Computed values

DFT (PBEsol) gives the Mn2CoZn(110) surface [P4mm] (6.0 Å film) a mean distance to the nearest neighbour of 2.376 Å, a distance between the film's outermost nuclei of 4.329 Å and a shortest distance between two atoms of 2.248 Å. DFT (r2SCAN) gives silicon substituting for phosphorus (SiP) in FePS [P2_1/c] (12.5% Si) a net spin moment of the cell of 1 μB and a largest spin moment on one atom of 1.129 μB. rVV10 predicts that neutral antisite sulfur on the tin sublattice (SSn) (next to 3 S and 3 Se) in Sn2Ge2S3Se5 [P3m1] (36-atom cell) has a calculated gap between filled and empty levels of 0.000 eV. DFT (r2SCAN) predicts that antiperovskite Ca3SnO has a volume of 22.5 Å³/atom. In experiments on Ca3SnO (Pm-3m), the volume is 22.59 Å³/atom (diffraction). hybrid DFT (HSE06) predicts that Zr2Ni2GaSb [I-42d] has a volume of 17.8 Å³/atom. hybrid DFT (HSE06) gives MgYPdAu [F-43m] (remark: doubtful: it includes the strain energy of another functional's geometry) a formation energy of -0.85 eV/atom. DFT (r2SCAN) predicts that a neutral vacancy on the tin sublattice (VSn) (site 2 of 6) in Sn6Ge7Si3 [Pm] (32-atom cell) has a mean outward shift of the defect site's first shell of neighbours of -0.720 Å and a largest shift of a host atom of 2.356 Å. DFT (r2SCAN) gives Zr6C2N [P4_2/mnm] a volume of 16.8 Å³/atom. optB88-vdW gives HfZrSnSe6 [R3] a calculated smallest direct gap of 0.591 eV. DFT (PBEsol) gives the (100) surface of CaLa2Ru [C2/m] (18.8 Å film) a work function of 2.72 eV. WC gives magnesium substituting for manganese (MgMn) in MnAu4Al2 [I4/mmm] (1 in 4) (remark: doubtful: it includes the strain energy of another functional's geometry) a substitution energy of -0.67 eV. DFT (r2SCAN) predicts that zinc substituting for tin (ZnSn) (4-fold site) in La2Pd4Sn3Ge [C222] (1 in 9) (remark: doubtful: the k-mesh, or the interpolation on it, may be too coarse) has a lattice constant a of 6.428 Å and a lattice constant b of 6.474 Å. DFT (r2SCAN) gives the TiCoNiZn(100) surface [I-4m2] (7.7 Å film) a mean distance to the nearest neighbour of 2.431 Å, a distance between the film's outermost nuclei of 6.190 Å and a shortest distance between two atoms of 2.343 Å. hybrid DFT (HSE06) gives the (100) surface of LaNiCuAl2 [P4/nmm] (8.4 Å film) a work function of 3.64 eV. BEEF-vdW predicts that a neutral O interstitial in Zn6S3Se2Te [P3m1] (36-atom cell) has a calculated widest gap near the Fermi level of 0.591 eV and a calculated gap between filled and empty levels of 0.591 eV. DFT (r2SCAN) predicts that the Cs2LiFeCl6(110) surface [Fm-3m] (10.6 Å film) (remark: not the ground state) has a largest spin moment on one atom of 4.058 μB. HISS gives a film, in (110) orientation, of CdZnS2 (about 10 Å thick ({21-30} on the underlying hexagonal axes), with Te for the outermost S) a calculated smallest direct gap of 2.582 eV. DFT (PBEsol) gives MgFe3C [Pm-3m] a density of states within about 0.4 eV of the Fermi level of 0.845 states/eV per atom, a spin polarisation near the Fermi level of -50.42 % and a largest spin moment on one atom of 1.380 μB. DFT (r2SCAN) gives Fr4K2I5Cl [P-3m1] a shear modulus (Hill average) of 4.25 GPa, a Young's modulus (Hill average) of 11.23 GPa, an elastic constant C11 of 15.04 GPa, an elastic constant C12 of 6.85 GPa, an elastic constant C13 of 9.39 GPa and an elastic constant C33 of 12.41 GPa. DFT (PBEsol) gives the ScAu2Zn(110) surface [Fm-3m] (4.6 Å film) a work function of 4.21 eV. r2SCAN+rVV10 gives Ni substituting for Pt in YPt2B [P3212] (1 in 18) a substitution energy of 1.19 eV. DFT (r2SCAN) gives Ru substituting for Si in hexagonal WSi2 [P6222] (5.56% Ru) a lattice constant a of 4.646 Å, a lattice constant c of 6.510 Å, a mean distance from the doped site to its 10 nearest neighbours of 2.617 Å and a change in volume per atom of 1.368 %. SevenNet-0+D3(BJ) (machine-learned potential) predicts that KNaLiAu3P2 [R3m] (remark: doubtful: the cell and its end members may not have kept one structure) has an energy of mixing from KNa2Au3P2 and KLi2Au3P2 in the R-3m structure of 5.668 meV/atom. HSEsol predicts that the Sc3PtGa5(10-10) surface [P-62m] (11.4 Å film) has a density of states within about 0.2 eV of the Fermi level of 0.401 states/eV per atom. r2SCAN+D3(BJ) gives Cd3Zn2S5 [Imm2] a volume of 22.5 Å³/atom. DFT (r2SCAN) predicts that the (100) surface of Ca6AuAg [I4/mmm] (7.8 Å film) (remark: doubtful) has a density of states within about 0.2 eV of the Fermi level of 0.983 states/eV per atom. hybrid DFT (HSE06) predicts that neutral interstitial nitrogen (N(i)) in La2NTe [Cccm] (32-atom cell) has a density of states within about 0.4 eV of the Fermi level of 0.341 states/eV per atom. DFT (r2SCAN) gives zinc substituting for nickel (ZnNi) (site 3 of 4) in CaY3Ni8 [Cm] (1 in 24) a substitution energy of -0.12 eV. DFT (LDA) predicts that a 2D sheet of Hf3Zr2S8Te2 has an electron affinity of 5.32 eV. hybrid DFT (HSE06) predicts that SrAl2O4 [Ama2] has a calculated widest gap near the Fermi level of 5.564 eV and a calculated gap between filled and empty levels of 5.564 eV. In the lab, SrAl2O4 (P21) shows an optical gap of 6.5 eV (onset of fundamental absorption in VUV spectra). hybrid DFT (HSE06) predicts that the (100) surface of Ti2NiZn5 [I4/mmm] (5.7 Å film) has a work function of 4.19 eV. hybrid DFT (HSE06) predicts that a film, in (101) orientation, of Mg5PdAg4 (about 13 Å thick ({510} on the underlying cubic axes), with Cu for the outermost Ag) has a calculated band gap of 0.00 eV.